DFT results

| compound | symmetry | case | theory | remark | ω_max(Γ) [cm^-1] | measured |
|---|---|---|---|---|---|---|
| GeSi3 | P-6m2 | - | r2SCAN | without LO-TO splitting | 501 | Si0.75Ge0.25 (diamond-type random alloy, Fd-3m): highest zone-centre phonon 502 cm⁻¹ (film, 300 K, Raman scattering) |
| GaB2P3 | P3m1 | at 16 GPa | PBEsol | without LO-TO splitting | 810 | - |
| CuGa5Te8 | P-42m | - | PBEsol | without LO-TO splitting | 232 | - |
| In2AlBAs4 | Amm2 | - | PBEsol | without LO-TO splitting | 526 | - |